DFT results

AuIn₂PSe₂ (space group #119) by r2SCAN+rVV10 => average volume per atom 27 Å^3/atom
Hg₃Cd₈GeS₁₂ (space group #1) by HSEsol => average volume per atom 25 Å^3/atom
Y₂ScIn (space group #63) by r2SCAN meta-GGA => average volume per atom 27 Å^3/atom
Hg₄Te₂SeS (space group #121) by r2SCAN+rVV10 => average volume per atom 31 Å^3/atom
Y₆CuBi₂ (space group #189), no spin by r2SCAN meta-GGA => average volume per atom 28 Å^3/atom
ScNiRu (space group Imma) by r2SCAN meta-GGA => average volume per atom 15 Å^3/atom
AgRh₂S₄ (space group #227) by r2SCAN meta-GGA => average volume per atom 18 Å^3/atom
AgAuTe (space group #12) by r2SCAN meta-GGA => average volume per atom 26 Å^3/atom
CaNiGe (space group #129) by r2SCAN meta-GGA => average volume per atom 19 Å^3/atom
catamarcaite Cu₆GeWS₈ by r2SCAN meta-GGA => average volume per atom 19 Å^3/atom; vs measured: volume 18.98 Å³/atom (diffraction)
TaRu5 (space group P-62m) by r2SCAN meta-GGA => average volume per atom 14 Å^3/atom
Li₅NiNb₆O₁₈ (space group #143) by r2SCAN meta-GGA => average volume per atom 11 Å^3/atom
Sc₇Pd₂Te₂ (space group #44) by r2SCAN meta-GGA => average volume per atom 23 Å^3/atom
α-Zr, no spin by r2SCAN meta-GGA => average volume per atom 24 Å^3/atom; vs measured: Zr (P63/mmc): volume 23.28 Å³/atom (diffraction)
Sc₂O₂S (space group #194) by HSE06 hybrid DFT => average volume per atom 13 Å^3/atom; vs measured: volume 13.43 Å³/atom (diffraction)
FeMo₇S₁₆ (space group #187) by vdW-DF3-opt2 => average volume per atom 18 Å^3/atom
Y(SH)₂Cl (space group #11) by r2SCAN+rVV10 => average volume per atom 18 Å^3/atom
Li24Nb7WO28 (space group P1) by r2SCAN meta-GGA => average volume per atom 10 Å^3/atom
delta-CaTeO₃ by r2SCAN+rVV10 => average volume per atom 17 Å^3/atom; vs measured: CaTeO3 (P-1): volume 16.41 Å³/atom (200 K, diffraction)
Au5InSi (space group P4/mmm) by r2SCAN meta-GGA => average volume per atom 18 Å^3/atom
LiTaO2 (space group P63/mmc) by r2SCAN meta-GGA => average volume per atom 9 Å^3/atom
PdGeSb (space group #14) by r2SCAN+rVV10 => average volume per atom 20 Å^3/atom
Ca₃Al₂O₆ (space group #139) by HSE06 hybrid DFT => average volume per atom 11 Å^3/atom; vs measured: Ca3Al2O6 (Pm-3m): volume 13.43 Å³/atom (diffraction)
Al₈TiGe₇O₂₈ (space group #1) by HSE06 hybrid DFT => average volume per atom 12 Å^3/atom
NbW₄Si₁₀ (space group #139) by r2SCAN meta-GGA => average volume per atom 14 Å^3/atom
orthorhombic Lu₂Mo₃O₁₂ by PBE0 => average volume per atom 20 Å^3/atom
Ga₂GeTe (space group #115) by r2SCAN+rVV10 => average volume per atom 26 Å^3/atom
Cu₃VTe₄ (space group #215) by HSE06 hybrid DFT => average volume per atom 27 Å^3/atom
Y3O4Br (space group Cmcm) by HSE06 hybrid DFT => average volume per atom 17 Å^3/atom
NaSb(PO₄)₂ (space group #12) by r2SCAN+rVV10 => average volume per atom 12 Å^3/atom
Sr₂La₂O₅ (space group #64) by r2SCAN meta-GGA => average volume per atom 16 Å^3/atom
Ca₇CdGe₁₆O₄₀ (space group #8) by r2SCANh => average volume per atom 11 Å^3/atom